{"formula": "α-La", "case": "(0001) face", "xc": "r²SCAN+rVV10", "surface energy [J/m2]": 0.88}
{"formula": "ZrFeCo", "sg": "Imma", "case": "(031) face", "xc": "r2SCAN", "work function [eV]": 3.81}
{"formula": "WP", "sg": "P6̄m2", "case": "He interstitial", "xc": "r2SCAN", "binding energy of one added He atom [eV]": -4.52, "volume that one added He atom takes up [Å³]": 6.1, "change of the cell's net moment with one He atom added [μB]": 0.00}
{"formula": "Cs₃TiTe₃", "sg": "C2/m", "xc": "r²SCAN+rVV10", "volume [Å³/atom]": 44.6}
{"formula": "PbBiS₂F", "sg": "P4/nmm", "case": "scheme: MBD-FI, parts: layers", "xc": "HSE06+TS (on r²SCAN+rVV10's structures)", "exfoliation energy in HSE06+TS [meV/Å²]": 37.2}
{"formula": "Hf₄N₃", "sg": "R3̄m", "xc": "r2SCAN", "shear modulus [GPa]": 151, "Young's modulus [GPa]": 374}
{"formula": "ScInSe₂", "sg": "R3̄m", "xc": "r²SCAN+rVV10", "energy of the cheapest swap of two unlike atoms [eV]": 2.33}
{"formula": "MgNiSiO₄", "sg": "Imma", "case": "neutral Ni vacancy", "xc": "r²SCAN+U", "change of the net moment by a vacancy [μB]": 0.49}
{"formula": "Lu3AlO6", "sg": "R-3", "case": "(0001) surface", "xc": "r2SCAN", "surface energy [J/m2]": 1.67}
{"formula": "α-Tl", "case": "(101̄3) face", "measured": "Tl (P63/mmc): work function 3.84 eV (compiled value for the polycrystalline element)", "xc": "r²SCAN+rVV10", "work function [eV]": 3.69}
{"formula": "Gd3Hg5", "sg": "Cmcm", "case": "(111) surface", "xc": "r2SCAN", "remark": "on (111), N next to Gd, H to Gd and Hg", "barrier to splitting adsorbed NH3 in r2SCAN [eV]": 1.05, "transition-state energy for splitting NH3 in r2SCAN [eV]": -0.042}
{"formula": "Ca₅Pd₂Bi", "sg": "I4/mcm", "xc": "r2SCAN", "volume [Å³/atom]": 28.6}
{"formula": "spinel MgSc2Se4", "sg": "Fd-3m", "xc": "r²SCAN+rVV10, without spin-orbit coupling, at 300 K", "density-of-states mass of the electrons [mₑ]": 0.53, "density-of-states mass of the holes [mₑ]": 1.93}
{"formula": "NpPt2In7", "sg": "I4/mmm", "xc": "r2SCAN", "largest atomic moment [μB]": 3.85, "magnetisation [T]": 0.00, "size of the spin polarisation at Fermi level [%]": 0.00, "lead of parallel spins over the best other order [meV per magnetic atom]": -9}
{"formula": "andalusite-type Al₂GeO₅", "xc": "HSE06", "theoretical least direct gap [eV]": 5.70}
{"formula": "BiScO₄", "sg": "Cmmm", "xc": "r2SCAN", "electronic permittivity by r2SCAN": 5.39}
{"formula": "Ba₈Sr₇Bi₈CdIn₈O₄₈", "sg": "P1", "case": "(101̄) face", "xc": "r2SCAN", "remark": "may be polar", "surface energy [J/m2]": 1.06}
{"formula": "Ta₃TeI₃Br₄", "sg": "P3m1", "case": "(0001) face", "xc": "r²SCAN+rVV10", "remark": "from the mean of two unlike faces", "semilocal electron affinity [eV]": 4.22, "semilocal ionisation energy [eV]": 5.09}
{"formula": "Hg₂CdSe₃", "sg": "Cc", "xc": "r²SCAN+rVV10", "density [g/cm³]": 7.21, "energy above competing phases [meV/atom]": 20, "cohesive energy [eV/atom]": 2.21, "states at Fermi level [per eV per atom]": 0.00}
{"formula": "Ti₇Rh", "sg": "Immm", "xc": "r2SCAN", "density [g/cm³]": 5.50, "energy above competing phases [meV/atom]": 48, "cohesive energy [eV/atom]": 4.98, "states at Fermi level [per eV per atom]": 1.07}
{"formula": "Sr₃InO", "sg": "Pm3̄m", "xc": "r²SCAN+rVV10", "net magnetic moment [μB/atom]": 0.00}
{"formula": "LiBiS₂", "sg": "R3̄m", "xc": "r²SCAN+rVV10", "density [g/cm³]": 5.49, "energy above competing phases [meV/atom]": -9, "cohesive energy [eV/atom]": 3.45}
{"formula": "Sr₃Si₂As₄", "sg": "C2/c", "xc": "HSE06", "formation energy [eV/atom]": -0.93}
{"formula": "Li4BaMg2", "sg": "I4/mmm", "xc": "r²SCAN+rVV10", "formation energy [eV/atom]": -0.02}
{"formula": "W₂FeB₂", "sg": "Immm", "case": "(013) face", "xc": "r2SCAN", "surface energy [J/m2]": 3.42}
{"formula": "LuNiBC", "sg": "P4/nmm", "case": "(001) face, spin polarization neglected", "xc": "r2SCAN", "surface energy [J/m2]": 1.66}
{"formula": "Au2TlBi2", "sg": "C2/m", "xc": "r2SCAN", "theoretical band gap [eV]": 0.00}
{"formula": "HfSeS", "sg": "P3m1", "xc": "r²SCAN+D4", "bulk modulus [GPa]": 32}
{"formula": "Ag₂₄S₈BrF₇", "sg": "R3", "case": "(011̄2) face", "xc": "r2SCAN", "remark": "perhaps lowered by a distortion", "surface energy [J/m2]": 0.28}
{"formula": "Ca₂AgZn₃", "sg": "Cm", "xc": "r²SCAN+rVV10", "volume [Å³/atom]": 20.9}
{"formula": "AgIn₂AsSe₂", "sg": "I4̄m2", "xc": "HSE06", "theoretical band gap [eV]": 0.51}
{"formula": "BiCoSb14Te24", "sg": "Cm", "xc": "r²SCAN+rVV10", "shear modulus [GPa]": 18, "Young's modulus [GPa]": 45}